Simulation summary

Compound  Space group  Case  Method  Remark  Top optical phonon [cm-1]  measured
Y6SbO12  R-3  -  PBEsol  without LO-TO splitting  664  -
ZnHg2SeTe2  P3m1  -  PET-OMat-S (machine-learned potential)  without LO-TO splitting  172  -
NiCo3 intermetallic  Pmmm  -  MACE-MPA-0 (machine-learned potential)  without LO-TO splitting  239  -
zirconium ruthenium silicide (ZrRu4Si3)  P4/mmm  -  MACE-MPA-0 (machine-learned potential)  without LO-TO splitting  391  -
ZrCoAs  F-43m  +2.4% biaxial strain in the (001) plane, other dimensions held  PBEsol  without LO-TO splitting  242  -
low quartz (SiO2)  -  +4.5% shear deformation between [1-100] and [0001]  rigid-ion Morse (force field)  without LO-TO splitting  1066  unstrained SiO2 (P3221): highest zone-centre phonon 1157 cm⁻¹ (1.5 K, infrared reflectivity fit)
Mg3Hg2ZnS6  P3m1  -  HSE06  without LO-TO splitting  399  -
cesium cadmium oxide (Cs2CdO2)  I4/mmm  -  PBEsol+D3  without LO-TO splitting  630  -
lanthanum indium oxide (La4In2O)  I4/mmm  -  HSE06  without LO-TO splitting  332  -
AgGaSeTe  Cc  at a pressure of 1.5 GPa  r²SCAN  without LO-TO splitting  239  -
Zr4Te3Se  C2  -  r²SCAN  without LO-TO splitting  229  -
lead cadmium iodide (Pb2CdI6)  P-31m  under biaxial strain of -1.5% in the (0001) plane  HSE06+D3  without LO-TO splitting  123  -
hafnium lead oxide (HfPb2O6)  P-31m  -  r²SCAN  without LO-TO splitting  670  -
Ba2YSbO6  Fm-3m  cell parameters taken from Ba2ScSbO6  r²SCAN  without LO-TO splitting  856  -
AlBr2I  P-1  -  PET-OMat-S+D3(BJ) (machine-learned potential)  without LO-TO splitting  442  -
VRuRhZn  F-43m  -  MACE-MPA-0 (machine-learned potential)  without LO-TO splitting  226  -
NaAcSbH  P-6m2  -1% uniaxial strain along [0001]  r²SCAN  without LO-TO splitting  875  -
Ca3Sn intermetallic  Pm-3m  -  HSE06  without LO-TO splitting  224  -
sodium lanthanum silver telluride (NaLa2AgTe4)  P2/m  -  r²SCAN  without LO-TO splitting  162  -
La2RhGa intermetallic  P4/mmm  -  PET-OMat-S (machine-learned potential)  without LO-TO splitting  117  -
InAl3SbAs3  Pm  -  r²SCAN  without LO-TO splitting  354  -
ReSSe  P3m1  -  r²SCAN+D3(BJ)  without LO-TO splitting  390  -
Hf3ZrCN3  Pmmm  -  MACE-MPA-0 (machine-learned potential)  without LO-TO splitting  551  -
lithium gallium rhodium oxide (Li2GaRhO4)  P2/m  -  HSE06  without LO-TO splitting  597  -
magnesium silver chloride (MgAgCl3)  P-31m  -  PET-MAD-S 1.6 (machine-learned potential)  without LO-TO splitting  303  -
CoNiCu intermetallic  Imm2  -  MACE-MPA-0 (machine-learned potential)  without LO-TO splitting  234  -
Ba2CN2I2  C2/m  -  PBEsol  without LO-TO splitting  2004  -
magnesium cadmium telluride (MgCd5Te6)  R3  -  PBEsol  without LO-TO splitting  241  -
MnFeAgAl3 intermetallic  I4/mmm  -  PBEsol  without LO-TO splitting  384  -
Pt3GeSi2  Cm  -  PET-OMat-S (machine-learned potential)  without LO-TO splitting  320  -
lanthanum scandium nitride (LaSc2N)  R-3m  -  HSE06  without LO-TO splitting  419  -
MnIr7 intermetallic  Fm-3m  -  SevenNet-0 (machine-learned potential)  not the ground state; without LO-TO splitting  156  -